SiGe7 [P-4m2] by GGA-PBEsol → elastic constant C33 121.3 GPa, elastic constant C44 61.80 GPa, Poisson's ratio (Hill average) 0.216, Vickers hardness (empirical estimate) 7.614 GPa, longitudinal speed of sound in a polycrystal 5.314 km/s, transverse speed of sound in a polycrystal 3.197 km/s
RhSc [P4/mmm] by vdW-DF3-opt2 → energy of formation -1.06 eV/atom; vs expt.: RhSc (Pm-3m): formation enthalpy = -189 kJ/mol (powder, direct synthesis calorimetry)
VCaS3 [Pnma] by DFT-LDA → density of states within about 0.4 eV of the Fermi level 0.541 states/eV per atom, spin polarisation near the Fermi level 82.27 %, largest spin moment on one atom 1.305 μB
Cu4MgSn [C2/m] by GGA-PBEsol → volume 14.2 Å³/atom
La2YbO4I [P4/mmm], +2% biaxial strain in the (001) plane by r²SCAN (remark: 4f levels left out) → energy relative to the unstrained cell 8.972 meV/atom, mean in-plane stress, positive in tension 3.782 GPa
NiCo3Ti2SiGe3 [P1] by r²SCAN → lattice constant a 5.179 Å, lattice constant b 5.181 Å, lattice constant c 5.635 Å, density 7.136 g/cm³, mean distance to the nearest neighbour 2.341 Å, shortest distance from Ti to its first shell of neighbours 2.790 Å
Cd2SbPO6 [Cmcm], on the lattice of Mg2SbPO6 by GGA-PBEsol (remark: doubtful) → hole mass (harmonic mean over directions) 1.910 m_e
GaCdSbS [R3m] by SevenNet-l3i5+D3(BJ) (machine-learned potential) → volume 26.8 Å³/atom
HfV2WO10 [P4] by HSE → computed smallest direct gap 2.562 eV, median energy of the optical transitions 7.492 eV
magnesium phosphide [C2/m], -0.8% biaxial strain in the (001) plane by HSE → computed band gap 2.04 eV; vs expt.: unstrained Mg3P2 (Ia-3): band gap = 1.6 eV (approximate value)
BaPdS2O [Cmcm] by GGA-PBEsol → lowest optical phonon at the zone centre (negative if imaginary) -81.43 cm⁻¹
copper(I) azide [I4_1/amd], at 4 GPa by rev-vdW-DF2 → volume 10.5 Å³/atom
Fe7Pd [Pmmm] by rVV10 → net moment 2.26 μB/atom
Sc3SbSe2Te4 [Pm] by r2SCAN+D3(BJ) (remark: doubtful) → extinction coefficient at 589 nm 1.592
NbMo2Se4Te2 [P-6m2], +0.8% uniaxial strain along [11-20] by r2SCAN+D3(BJ) → lattice constant a 3.378 Å, lattice constant c 20.91 Å, density 6.837 g/cm³, mean distance to the nearest neighbour 2.620 Å, shortest distance from Te to its first shell of neighbours 2.780 Å, longest distance from Te to its first shell of neighbours 2.781 Å
Pt6Zr2B [Fm-3m] by HSE → density of states within about 0.2 eV of the Fermi level 0.901 states/eV per atom
hexagonal InGaO3 [P63/mmc], +1.12% shear strain between [11-20] and [0001] by HSE → mean distance to the nearest neighbour 1.989 Å, shortest distance from Ga to its first shell of neighbours 1.918 Å, longest distance from Ga to its first shell of neighbours 1.965 Å
Zr3PtNiZnAl3 [P-6] by LDA (VWN) → density of states within about 0.2 eV of the Fermi level 0.439 states/eV per atom
Mo3GaC2 [P63/mmc] by AM05 (remark: doubtful: it includes the strain energy of another functional's geometry) → energy of formation -0.10 eV/atom
Zr2Mn2CGe2 [I4/mmm] by DFT-LDA → density of states within about 0.2 eV of the Fermi level 0.683 states/eV per atom, spin polarisation near the Fermi level -13.38 %, largest spin moment on one atom 0.720 μB, magnetocrystalline anisotropy (positive for an easy axis) 0.012 meV/atom, magnetocrystalline anisotropy per volume (positive for an easy axis) 0.141 MJ/m³, orbital moment of the most magnetic element 0.007 μB
CoNiP [P4/nmm], +3% biaxial strain in the (100) plane by WC (remark: doubtful: the average over energy may be far from the value at the Fermi level itself, and can even change the other way) → density of states within about 0.2 eV of the Fermi level 0.267 states/eV per atom
CH7F5N6O2S [P-1], at 3 GPa by RS-DDH → computed band gap 6.67 eV
La2SrBaN2O2 [R3m], R3m order with 20% unlike pairs by HSE → energy relative to the R3m order with 40% unlike pairs 0.782 meV/atom
Ga2Y6O [Fm-3m] by HSE → density of states within about 0.2 eV of the Fermi level 0.670 states/eV per atom